Calculated properties

ordered Mg$_{0.5}$Hg$_{0.5}$S (P$\bar{4}$m2, No. 115), under biaxial strain of -2% in the (001) plane
functional: DFT-LDA
theoretical band gap: 1.0 eV

Li$_4$Mg$_3$ZnAs$_4$ (P$\bar{4}$3m, No. 215)
functional: DFT (PBEsol)
ρ$_{calc}$: 3.425 g/cm³
average nearest-neighbour interatomic distance: 2.619 angstrom
a: 6.090 angstrom
average distance between Zn and its 4 nearest neighbours: 2.581 angstrom
average distance between Mg and its 4 nearest neighbours: 2.656 angstrom

BN (F-43m), -3% uniaxial strain along [110], other dimensions held
functional: non-SCC DFTB (tight binding)
theoretical band gap: 8.5 eV
lab value: unstrained BN (cubic, F-43m): band gap = 6.4 eV

2H-SiC (P63mc), +3% biaxial strain in the (0001) plane, other dimensions held
functional: DFT (PBEsol)
strain-induced change in total energy: 32.85 meV per atom
average of the two in-plane principal stresses (tension taken as positive): 16.09 GPa

CuAu-ordered Ga$_{0.5}$Al$_{0.5}$As, under biaxial strain of +1.2% in the (110) plane
functional: rev-vdW-DF2
theoretical band gap: 0.7 eV

KYTe2 (R-3m)
functional: DFT (PBEsol)
electron band mass: 0.44 mₑ

B2 PdCu (Pm-3m), +2.4% biaxial strain in the (001) plane, other dimensions held
functional: MEAM (force field)
strain-induced change in total energy: 14.42 meV per atom
average of the two in-plane principal stresses (tension taken as positive): 7.110 GPa

antifluorite magnesium plumbide
functional: DFT (PBEsol)
isotropic Poisson ratio (VRH): 0.256
longitudinal wave velocity of the polycrystalline aggregate: 3.606 km/s
polycrystalline transverse sound velocity: 2.065 km/s
θ$_D$ from the mean sound velocity: 229.0 K
lab value: Poisson's ratio = 0.21, Debye temperature = 275 K (from elastic constants, from measured elastic constants)

LaIrSi$_3$ (I4mm, No. 107)
functional: DFT (PBEsol)
ρλ figure of merit for c-axis transport: 18.93 10⁻¹⁶ Ω m²

TaRuCN (P3m1, No. 156)
functional: DFT (PBEsol)
lowest ω$_{opt}$(Γ) (< 0 if imaginary): 119.5 cm-1

rock-salt strontia (Fm$\bar{3}$m, No. 225), under biaxial strain of -2% in the (001) plane
functional: DFT (PBE)
strain-induced change in total energy: 8.549 meV per atom
average of the two in-plane principal stresses (tension taken as positive): -4.090 GPa

RhNiAg$_2$ (P4/mmm, No. 123)
functional: DFT (r2SCAN)
remark: doubtful: it includes the strain energy of another functional's geometry
formation energy: 0.3 eV per atom

B$_8$PN$_7$ (P3m1, No. 156)
functional: DFT (PBEsol)
mean atomic volume: 7 Å^3/atom

YScAlN$_3$ (P3m1, No. 156)
functional: DFT (PBE)
theoretical lowest direct bandgap: 1.483 eV

rock-salt lanthanum monosulfide (Fm$\bar{3}$m, No. 225), under biaxial strain of +3% in the (001) plane
functional: DFT (PBE)
ρλ perpendicular to the c-axis: 12.18 10⁻¹⁶ Ω m²
ρλ figure of merit for c-axis transport: 10.54 10⁻¹⁶ Ω m²

B3 beryllium selenide, at a pressure of 3 GPa
functional: DFT (PBE)
mean atomic volume: 17 Å^3/atom

cubic antiperovskite Ca$_3$NSb
functional: DFT (PBEsol)
mean atomic volume: 22 Å^3/atom
lab value: volume = 22.87 Å³/atom (diffraction)

rock-salt strontium telluride, at a pressure of 2 GPa
functional: DFT (PBEsol)
Tr(κ$_L$)/3 at 300 K: 12.56 W m⁻¹ K⁻¹
isotopically pure lattice thermal conductivity κ$_{pure}$ at 300 K, averaged over x, y and z: 12.96 W m⁻¹ K⁻¹

LaPb$_3$ (Pm$\bar{3}$m, No. 221), at a pressure of 8 GPa
functional: DFT (PBE)
mean atomic volume: 27 Å^3/atom
lab value: LaPb3 (Pm-3m) at ambient pressure: volume = 30.16 Å³/atom (diffraction)

Al3GaN4 (P-4m2)
functional: DFT (PBEsol)
bulk modulus: 199 GPa

HfMoN (P3m1, No. 156)
functional: DFT (r2SCAN)
ρ$_{0λ}$ averaged over transport directions: 14.16 10⁻¹⁶ Ω m²
ρλ perpendicular to the c-axis: 14.12 10⁻¹⁶ Ω m²
ρλ figure of merit for c-axis transport: 14.24 10⁻¹⁶ Ω m²
isotropic Poisson ratio (VRH): 0.272
longitudinal wave velocity of the polycrystalline aggregate: 5.906 km/s
polycrystalline transverse sound velocity: 3.306 km/s

wurtzite InN (P63mc), -2.4% biaxial strain in the (0001) plane
functional: DFT (PBE)
theoretical band gap: 0.0 eV
lab value: unstrained InN (wurtzite, P63mc): band gap = 0.69 eV (298 K)

LaAl$_2$Ge$_2$ (P$\bar{3}$m1, No. 164)
functional: DFT (r2SCAN)
ρλ figure of merit for c-axis transport: 76.08 10⁻¹⁶ Ω m²

Zr$_2$HfC$_3$ (I4/mmm, No. 139)
functional: DFT (PBEsol)
remark: without LO-TO splitting
highest optical phonon frequency at Γ: 604 cm-1